Simulation summary

According to BEEF-vdW, Mn2IrCo2PdGa2 in Fmm2 has a net spin moment of 1.2 Bohr magnetons per atom.

According to LDA, Ca2Cu3AlPb4 in P-4m2 (remark: doubtful: it includes the strain energy of another functional's geometry) has a heat of formation of -0.1 eV/atom.

At the r²SCAN level, Ti4ZnRh in P4/nmm shows an electronic DOS in a window of about ±0.4 eV centered on the Fermi energy of 0.644 states/eV per atom.

According to HSE, rhombohedral BiAlO3 in R3c (ε_biax = +0.5% in the (11-20) plane) has a computed Eg (direct) of 4.220 eV.

Measurements on AuSn4 (Ccce) find a = 6.516 Å (298 K, Bond X-ray diffractometry, on the paper's own axes). Measurements on unstrained AuSn4 (η, PtSn4 type, Aea2) find a density of 9.2 g/cm³. At the r²SCAN level, eta-AuSn4 in Ccce (ε_biax = -1% in the (001) plane) shows a cell parameter a of 6.428 angstrom, a b-axis length of 11.92 angstrom, a c of 6.587 angstrom, a volumetric mass density of 8.843 g/cm^3, an average nearest-neighbour interatomic distance of 2.883 angstrom and a shortest Sn–neighbor distance in the first coordination shell of 2.883 angstrom.

At the GGA-PBEsol level, NbCo6Cu5 in Cmmm shows a heat of formation of 0.1 eV/atom.

When C18H10Cl2O2S2 (P-1) is measured, the optical gap is 2.08 eV (295 K, optical spectroscopy). At the HSE06+D3 level, C18H10Cl2O2S2 in P-1 shows a computed band-gap energy of 2.1 eV.

Experimentally, MoCuO4 (P-1) has a formation enthalpy of -225 kcal/mol, or -1.63 eV/atom (298 K). At the LDA level, MoCuO4 in Cmmm (remark: doubtful: it includes the strain energy of another functional's geometry) shows a heat of formation of -1.8 eV/atom.

At the MS-PBEl level, Ba2NbMoO6 in Fm-3m (pressure: 20 GPa) (remark: not the ground state) shows a mean atomic volume of 12 Å³ per atom.

According to PET-OMAD-S (machine-learned potential), WZnAl2 in Pmm2 (remark: without LO-TO splitting) has a top zone-centre optical mode of 333 cm⁻¹.

According to GGA-PBEsol, LaRuRhPt3 in Imma has a computed band-gap energy of 0.0 eV.

According to GGA-PBEsol, TiCo4Ge6 in I-42m has a mean atomic volume of 14 Å³ per atom.